First-principles data

antifluorite Mg₂Si, under biaxial strain of +2% in the (111) plane, other dimensions fixed by LDA (remark: doubtful: the gap is so narrow that the bands may be crossed or inverted) → calculated min. direct gap 1.464 eV [measured: unstrained Mg2Si (Fm-3m): smallest direct gap = 2.17 eV (roughly, at 77 K, by reflectivity)]
BiLi₆KO₆ in R3̄m by PBEsol → E_f -1.77 eV per atom
Cs2K2OAt2 in I4/mmm by r²SCAN+D3(BJ) → electron effective mass m* 0.30 mₑ
InCuLaSr in F4̄3m, with the lattice vectors of SrLaAuIn by HSE06 → calculated band-gap energy 0.00 eV